Simulation summary

Crystal, Space group, System, Functional, Remark, Result, expt.
C4H6N4O3Se2, P-1, "(100) biaxial strain, ε = -2.4%", r²SCAN+D3(BJ), -, cell volume per atom 10.9 Å3/atom, -
V2Cu3Pd3, Fmmm, -, r²SCAN, -, computed band gap 0.00 eV, -
TiSnTaS6, P3m1, -, rVV10, -, average DOS within approximately ±0.2 eV of the Fermi level 0.339 states/eV per atom, -
TiAg, Pm-3m, -, PET-OMat-S (machine-learned potential), -, G_H 24.30 GPa; modulus of elasticity (Hill average) 67.65 GPa; total-energy difference E − E_P4/mmm 54.44 meV per atom; ν_H 0.392, -
Ti4Mo3, Cm, -, r²SCAN, -, cell volume per atom 16.2 Å3/atom, -
L12 trinickel silicide, -, "(110) biaxial strain, ε = +1%", LDA, -, average DOS within approximately ±0.2 eV of the Fermi level 0.534 states/eV per atom; average Fermi velocity 1.514 10⁵ m/s; strain energy 2.959 meV per atom; average in-plane stress (tensile positive) 4.671 GPa, -
fluorite americium dioxide, -, "(001) biaxial strain, ε = +2.25%", r²SCAN, -, frequency of the lowest Γ-point optical mode (negative values denote imaginary frequencies) 318.4 1/cm, -
tetragonal thallium indium diselenide, I4/mcm, -, PET-OMAD-S (machine-learned potential), -, B_0 28 GPa, -
SrMgZnF6, P312, "(0001) biaxial strain, ε = -1%", r²SCAN, -, cell volume per atom 13.8 Å3/atom, -
MgSnP2O8, C2/m, "(010) biaxial strain, ε = -0.5%", r²SCAN, -, unit-cell edge length a 7.869 angstrom; cell length b 5.273 angstrom; c 6.506 angstrom; ρ 4.097 g/cm³; mean nearest-neighbor separation 1.603 angstrom; smallest first-neighbour distance of magnesium 1.955 angstrom, -
Fe3Ru4Si, I4/mmm, -, PBEsol+DMFT, -, computed band gap 0.00 eV, -
CdGa4As4Se, Cm, lattice parameters set to CdGa4P4Se values, PBEsol, doubtful: it relaxed to a cell whose proportions differ from the given one's by over 8%, hole effective mass m_h* harmonically averaged over directions 0.132 mₑ, -
V2Re7, P-3m1, -, PBEsol, -, formation energy per atom -0.02 eV atom⁻¹, -
CIN, Pmmn, -, rVV10, without LO-TO splitting, highest phonon wavenumber at q = 0 (without LO–TO splitting) 2142 1/cm, "CIN (R3m): highest zone-centre phonon 2172 cm⁻¹ (78 K, Raman)"
EuAg2Ga2, I4/mmm, -, r²SCAN, -, average DOS within approximately ±0.2 eV of the Fermi level 1.150 states/eV per atom; spin polarization near E_F 51.00 %; largest atomic spin magnetic moment 6.484 Bohr magnetons, -
BaLuCuS3, Cmcm, -, WC, -, median optical excitation energy 5.266 eV, -
InMnGaCl6, P312, "AFM, alternating (10-10) planes", vdW-DF-C09, -, magnetization M 0.00 μB per atom, -
Ag2FeCuP2O8, P-4, -, LDA, doubtful: it includes the strain energy of another functional's geometry, formation energy per atom -1.54 eV atom⁻¹, -
ordered Ba0.5Ca0.5Te, P4/mmm, lattice parameters set to BaSrTe2 values, PET-OMAD-S (machine-learned potential), -, elastic constant C44 12.81 GPa; ν_H 0.230; longitudinal acoustic velocity (polycrystalline average) 3.297 km/s; isotropic aggregate V_S 1.953 km/s; θ_D from the mean sound velocity 189.6 K, -
FeNi3S4, P-43m, -, PBEsol, -, magnetization M 0.06 μB per atom, -
α-PbO2-type stannic oxide, -, -, SOGGA, -, cell volume per atom 11.9 Å3/atom, SnO2 (P42/mnm): volume 11.92 Å³/atom (diffraction)
URuSn5, P4/mmm, -, PBEsol+SOC, -, magnetization M 0.26 μB per atom, -
CaNi2GeSi, P4/nmm, -, r²SCAN, -, B_0 114 GPa, -
WNi7, P-6m2, -, EAM (force field), -, cell volume per atom 11.5 Å3/atom, -